Calculated properties

potassium lanthanum zirconium oxide (KLaZr2O6) (C2/m) by HSE06 hybrid DFT → calculated min. direct gap 5.270 eV
rubidium sodium samarium chloride (Rb2NaSmCl6) (Fm-3m), at the lattice parameters of Cs2NaSmCl6 by DFT (PBEsol) → mean NN distance 2.893 Å, average of the 12 shortest interatomic distances from the Rb site 3.800 Å
Co-Pd-Ni compound Co2Pd3Ni3 (Pmmm) by GAM → calculated E_gap 0.00 eV
zinc blende SiGe (F-43m), -3.6% axial strain in the [001] direction by DFT-LDA → average volume per atom 20.4 Å3/atom
lanthanum lead iodide (La2PbI2) (R-3m) by r²SCAN+rVV10 → average volume per atom 40.6 Å3/atom
lutetium selenide (LuSe2) (Pmmn) by DFT (PBEsol) → electronic density of states near the Fermi level (within about 0.4 eV) 0.152 states/eV per atom
Pb3Ge2Sn (I-4m2) by LAK (remark: doubtful: it includes the strain energy of another functional's geometry) → formation energy 0.17 eV per atom
C5H5NTe3 (P-1), -1.2% biaxial strain in the (001) plane by HSE06+D3(BJ) → calculated min. direct gap 0.914 eV
magnesium lanthanum zinc phosphide (Mg2LaZnP3) (P63/mmc) by r2SCAN meta-GGA → CBM effective mass 0.46 m0
RbCdInI4Br2 (C2), under biaxial strain of -0.75% in the (001) plane by HSE06 hybrid DFT → first-shell I bond distance (max.) 2.993 Å, out-of-plane strain ε⊥ for the (001) orientation 0.926 %
zirconium indium boride (Zr2InB) (R-3m) by TASK → electronic density of states near the Fermi level (within about 0.2 eV) 0.461 states/eV per atom, mean carrier speed at the Fermi energy 5.330 10⁵ m/s
V4NO (I41md) by optB86b-vdW → electronic density of states near the Fermi level (within about 0.4 eV) 0.814 states/eV per atom
Ti-Ga compound Ti5Ga (Cmmm) by r2SCAN meta-GGA → formation energy -0.21 eV per atom
gadolinium yttrium phosphide (GdYP2) (R-3m), under biaxial strain of -2.4% in the (0001) plane by PET-OMat-S (machine-learned potential) → average volume per atom 22.6 Å3/atom
Ta3Zn (Pm-3n) by r2SCAN meta-GGA → average volume per atom 17.1 Å3/atom
lead(II) telluride (P63/mmc), initial structure: NiAs type by GFN1-xTB (tight binding) → Hill shear modulus 39.87 GPa, E_Hill 104.8 GPa, stiffness matrix element C11 107.8 GPa, stiffness matrix element C12 75.48 GPa, stiffness matrix element C13 89.72 GPa, stiffness matrix element C33 147.6 GPa; vs measured: PbTe (Fm-3m): shear modulus 23.1 GPa; PbTe (cubic, Fm-3m): Young's modulus 56 GPa (293 K, polycrystal average from single-crystal data)